Simulation summary

With r2SCAN+rVV10, we obtain for C3H6IN3S2 (space group C2/c, monoclinic) an average volume of carbon atoms by Bader partitioning of 7.3 Å³, an average volume of hydrogen atoms by Bader partitioning of 4.1 Å³, an average volume of nitrogen atoms by Bader partitioning of 16.4 Å³, an average volume of sulfur atoms by Bader partitioning of 24.3 Å³ and an average volume of iodine atoms by Bader partitioning of 54.5 Å³.
Calculations on RhSc2K3O6 (space group C2/m, monoclinic) with r2SCAN meta-GGA yield a convex hull distance ΔE_hull of 22 meV/atom, an atomisation energy per atom of 5.18 eV per atom and a volumetric mass density of 4.25 g/cm³.
Calculations on Zn6CuPd (space group R-3m, rhombohedral) with r2SCAN meta-GGA yield an ε1 at 633 nm of -3.6 and an absorptive part ε2 of the complex permittivity for 633 nm light of 16.
Calculations on Y2Ni2Si3 (space group Cmcm) with r2SCAN meta-GGA yield an average interband dielectric loss factor ε″ over the 800–2500 nm band of 25.
With r2SCAN+rVV10, we obtain for Bi2Te2S (space group R3m, rhombohedral) a bulk modulus divided by modulus of rigidity of 1.80, a P-wave velocity VP of 2.82 km/s, a transverse elastic wave velocity vt of 1.59 km/s, an average speed of sound of 1.77 km/s, a Debye temperature of 167 K and a minimum phonon thermal conductivity of 0.33 W/mK.
With r2SCAN meta-GGA, we obtain for NiLaP2 (space group I-4m2, tetragonal) an enthalpy of formation of -1.1 eV per atom.
With r2SCAN meta-GGA, we obtain for Cu3In2GaSe6 (space group C2) a mean net atomic charge of Cu from Bader analysis of 0.42 e, a mean net atomic charge of In from Bader analysis of 1.11 e, a mean net atomic charge of Ga from Bader analysis of 1.05 e and a mean net atomic charge of Se from Bader analysis of -0.75 e.
With r2SCAN+rVV10, we obtain for MgCaBaSb2 (space group Cmc21, orthorhombic) a compression modulus of 38 GPa.
Calculations on Pt5Mg2Ge (space group Pbam, orthorhombic) with r2SCAN meta-GGA yield a C_abs/V of a small sphere in water (400–700 nm) of 13 μm²/μm³ and a C_abs/V of a small sphere in water (700–1350 nm) of 2.4 μm²/μm³.
Calculations on Mn4O7 (space group P-1, triclinic) with r2SCAN+U yield a 11 component of the elastic stiffness tensor in Voigt notation of 290 GPa, a 12 component of the elastic stiffness tensor in Voigt notation of 132 GPa, a 13 component of the elastic stiffness tensor in Voigt notation of 137 GPa, a 22 component of the elastic stiffness tensor in Voigt notation of 295 GPa, a 23 component of the elastic stiffness tensor in Voigt notation of 118 GPa and a 33 component of the elastic stiffness tensor in Voigt notation of 273 GPa.
With r2SCAN meta-GGA, we obtain for AuTi4GeN2 (space group P-6m2, hexagonal) a shear modulus of elasticity of 88.2 GPa, a modulus of elasticity of 229 GPa, a Poisson's ratio ν of 0.30, a volumetric mass density of 7.79 g/cm³, a B of 186 GPa and a Ranganathan–Ostoja-Starzewski anisotropy index of 0.05.
Calculations on Zr2Ti3Sn4 (space group P21/c) with r2SCAN meta-GGA yield a 46 component of the elastic stiffness tensor in Voigt notation of -3.2 GPa.
With r2SCAN meta-GGA, we obtain for Zn3AuPt2 (space group P4/mmm, tetragonal) a compression modulus of 169 GPa.
With r2SCAN meta-GGA, we obtain for Ni5MgP (space group P4/mmm, tetragonal) a Ni 3d orbital occupancy per atom of 8.9, a centroid of the occupied Ni 3d PDOS (EF = 0) of -1.74 eV, a P 3p orbital occupancy per atom of 3.8 and a centroid of the occupied P 3p PDOS (EF = 0) of -5.53 eV.
With r2SCAN+U, we obtain for yttrium orthoferrite (space group P63cm, hexagonal) a volume per atom of 13 A^3/atom. Experimentally, YFeO3 (Pnma) has a volume of 11.19 Å³/atom (diffraction).
With r2SCAN meta-GGA, we obtain for Sn2PtRh3 (space group Pmc21, orthorhombic) a volume per atom of 16 A^3/atom.